## CdCl2-type cobalt chloride
GGA-PBE results
formation energy: -0.61 eV/atom
expt.: formation enthalpy = -326 kJ/mol (298 K)

## defect chalcopyrite ZnGa2S4 (I-4), on the r2SCAN structure
G₀W₀@r²SCAN results
calculated band gap: 4.01 eV

## ThOSe (P4/nmm), on the r2SCAN structure
r²SCAN0 results
calculated band gap: 2.59 eV
expt.: band gap = 1.65 eV (single crystal, single-crystal optical absorption)

## Rh2O3 (R-3c)
r²SCAN+D4 results
volume: 10.5 Å³/atom